Computed values

Pd3Nb2S8 (Pbam) / r²SCANh / theoretical E_g^dir 1.505 eV
TiSn2Se6 (C2/m), -1% uniaxial strain along [010] / PBE+D3(BJ) / cell volume per atom 24 Å3/atom
ordered Sn0.25Si0.75O2 (C2) / SevenNet-0 (machine-learned potential) (remark: without LO-TO splitting) / ω_max(Γ) 1144 cm^-1
FeCoPt2 (Fm-3m) / EAM (force field) (remark: not the ground state) / Voigt–Reuss–Hill shear modulus 55.56 GPa / polycrystalline Young's modulus (Hill) 154.8 GPa / elastic modulus C11 270.3 GPa / elastic modulus C12 225.0 GPa / elastic modulus C44 99.73 GPa / Poisson's ratio (Hill) 0.393
ordered CoGe0.5Si0.5 (P21), +0.5% biaxial strain in the (001) plane / DFT (PBEsol) / theoretical energy band gap 0.0 eV
LiAgF4 (P21/c), +1.5% uniaxial strain along [100] / DFT (PBEsol) / E_strain 0.489 meV atom⁻¹ / tension-positive uniaxial stress 0.807 GPa
Si2GeO6 (C222), +0.8% uniaxial strain along [100] / HSE06@PBE / theoretical energy band gap 6.6 eV
Ga3AlAs4 (Amm2), at 8 GPa / DFT (r2SCAN) / hole effective mass (harmonic mean over directions) 0.190 m_0
Ag2In (P63/mmc) / DFT (PBE) / cell volume per atom 20 Å3/atom
Cu2ScGaO4 (Imm2) / SCAN (remark: doubtful: it includes the strain energy of another functional's geometry) / E_form -2.1 eV atom⁻¹
Mn2Ni4HgSi (R-3m) / SevenNet-l3i5 (machine-learned potential) / minimum optical phonon frequency ω_min at the Γ point (imaginary modes negative) 68.65 cm^-1
rhombohedral AlBiO3 (R3c) / PW91 / theoretical energy band gap 2.9 eV
CuZnS2 (P3m1), +3% biaxial strain in the (0001) plane / DFT (PBEsol) / minimum optical phonon frequency ω_min at the Γ point (imaginary modes negative) 67.29 cm^-1
LiInPI (R3m), at 0.5 GPa / GLLB-SC / electron effective mass 0.41 m_0
TaMoCo6 (P-6m2), -0.75% biaxial strain in the (0001) plane / EAM (force field) / E_strain 1.555 meV atom⁻¹ / mean biaxial stress (tension positive) -2.805 GPa
SrTiO3 (Imma), -1.5% uniaxial strain along [100] / CHGNet 0.3.0 (machine-learned potential) / cell volume per atom 12 Å3/atom; vs observed: unstrained SrTiO3 (Pm-3m): volume 11.91 Å³/atom (diffraction)
wurtzite gallium nitride, +1% biaxial strain in the (0001) plane / DFT (r2SCAN) / total (electronic + ionic) dielectric constant 10; vs observed: unstrained GaN (P63mc): static permittivity 9 (300 K)
Pb4SnSeTe4 (Imm2) / PET-OMat-S (machine-learned potential) / E_form -0.4 eV atom⁻¹
InGaAl2O6 (Cm) / MACE-MPA-0 (machine-learned potential) / bulk modulus B_0 141 GPa
ZrSnO4 (P-3m1), -1.5% biaxial strain in the (0001) plane / PBE+D3(BJ) / E_strain 8.264 meV atom⁻¹ / mean biaxial stress (tension positive) -6.216 GPa
yttrium oxyselenide (Y2O2Se) (I4/mmm) / DFT (PBEsol) / E_form -3.2 eV atom⁻¹
Si4Ge2CSn (P3m1), P3m1 order with 31% unlike pairs / DFT (PBEsol) / mean density of states in a window of roughly ±0.4 eV centred on E_F 0.182 states/eV per atom
CoPt2Si6 (I4/mmm), +6.75% shear strain between [100] and [001] / DFT (PBE) / mean density of states in a window of roughly ±0.2 eV centred on E_F 0.181 states/eV per atom / E_strain 10.80 meV atom⁻¹ / shear stress 3.310 GPa
Zr2HfTiO8 (P1), +1% biaxial strain in the (100) plane / DFT-LDA / a 4.965 Å / b lattice parameter 5.139 Å / length of lattice vector c 5.234 Å / density 6.768 g/cm³ / mean nearest-neighbor separation 2.006 Å / maximum first-shell Zr–neighbour separation r_max 2.234 Å
CoPd3 (P4/mmm) / DFT (PBEsol) / theoretical energy band gap 0.0 eV
CuAlOSe (R3m) / DFT (PBE) / mean density of states in a window of roughly ±0.2 eV centred on E_F 0.139 states/eV per atom
Ge4S2SeTe (Pm), -1% biaxial strain in the (001) plane / rev-vdW-DF2 / maximum first-shell Te–neighbour separation r_max 3.249 Å / out-of-plane strain normal to (001) 0.077 %
Ga4TeSe2S (Cm) / GW (G0W0 from PBE) / theoretical E_g^dir 1.275 eV
Mg2ZnO3 (I4/mmm), +1.6% biaxial strain in the (001) plane, other dimensions held / DFT (PBEsol) / mean nearest-neighbor separation 2.107 Å / d_min(Mg–first shell) 2.095 Å / maximum first-shell Mg–neighbour separation r_max 2.153 Å
TiGa8 (I4/mmm) / PET-OMAD-S (machine-learned potential) / elastic modulus C11 39.63 GPa / elastic modulus C12 124.6 GPa / elastic modulus C13 56.46 GPa / elastic modulus C33 105.3 GPa / elastic modulus C44 -49.96 GPa
HfSnS2Se2 (P3m1), -3.6% biaxial strain in the (0001) plane, other dimensions held / PBE0 / theoretical E_g^dir 2.441 eV
Ga2AlB2N5 (Imm2), -1.2% biaxial strain in the (001) plane / rVV10 / theoretical E_g^dir 3.057 eV